Calculated properties

Within DFT-r2SCAN, Bi substituting for Ge in GeSi7 (Amm2) (1 in 4) is found to have a theoretical largest spacing between adjacent energy levels near the Fermi level of 0.348 eV and a theoretical electronic gap between occupied and empty levels of 0.000 eV.
Within DFT-r2SCAN, a neutral C vacancy (site 1 of 3) in Ti8C5 (R-3m) (26-atom cell, C-rich) (remark: doubtful: it includes the strain energy of another functional's geometry) is found to have a ΔEf of 3.08 eV.
the orthorhombic Hf2 Nb3 (010) surface (Fmmm, No. 69) (t_film = 7.4 Å) was studied in DFT-PBEsol, where its mean density of states in a window of roughly ±0.2 eV centred on EF equals 1.553 states/eV per atom.
Measurements on TiSi2 (Fddd) find a work function of 4.1 eV. Within DFT-PBE, the C54 TiSi2 (100) surface (Fddd, No. 70) (t_film = 6.0 Å) is found to have an electron work function of 3.99 eV.
hexagonal La2 Sn3 Zn6 (P-62m, No. 189) was studied in PET-OMat-S (machine-learned potential), where its average volume per atom equals 22.4 Å³/atom.
Within LAK, monoclinic ordered Sn1.5Si3.5C (Cm, No. 8) is found to have a theoretical bandgap of 0.00 eV.
Within r2SCAN+rVV10, the cubic BSb (110) surface (t_film = 9.3 Å) is found to have an E_vac − E_CBM of 4.56 eV.
Within DFT (LDA), a neutral Ni antisite on the Se site in tetragonal K1 Ni2 Se2 (I4/mmm, No. 139) (simulation box of 25 atoms) (remark: doubtful: the cell's symmetry or starting geometry may have kept it from a lower structure) is found to have a net μ_spin per cell of 0.015 μB and a highest spin magnetic moment among all atomic sites of 0.001 μB.
orthorhombic Al4 As3 B1 Sb2 (Imm2, No. 44) was studied in PBE+D4 (remark: doubtful: it includes the strain energy of another functional's geometry), where its formation energy per atom equals -0.07 eV per atom.
Within DFT-r2SCAN, hexagonal Cd1 Ir1 La1 (P-62m, No. 189) is found to have a theoretical bandgap of 0.00 eV.
Within DFT-r2SCAN, a neutral vacant O site (next to 1 Ti and 2 W) in orthorhombic O4 Ti1 W1 (Pnc2, No. 30) (simulation box of 24 atoms) is found to have a mean density of states in a window of roughly ±0.4 eV centred on EF of 0.477 states/eV per atom.
the orthorhombic Ge2 Ni1 Pd1 (010) surface (Pmn21, No. 31) (t_film = 5.6 Å) was studied in DFT-PBEsol, where its surface formation energy equals 1.58 J/m^2.
Within PBE0@PBE, the (110) surface of zinc-blende SiGe (F-43m) (5.9 Å film, hydrogen-capped) is found to have a theoretical direct band gap of 2.818 eV.
Within DFT (LDA), trigonal ordered GaAs0.5Sb0.5 (P3m1, No. 156) is found to have an average volume per atom of 25.0 Å³/atom.
In experiments on bulk HfO2 (P21/c), the band gap is 5.9 eV. the ferroelectric orthorhombic HfO2 (100) surface (t_film = 10.4 Å) was studied in DFT (LDA), where its theoretical bandgap equals 4.12 eV.
Within DFT-PBEsol, tetragonal Li2 Na1 Te3 Tl1 (P4/mmm, No. 123) is found to have a bulk modulus B of 29 GPa.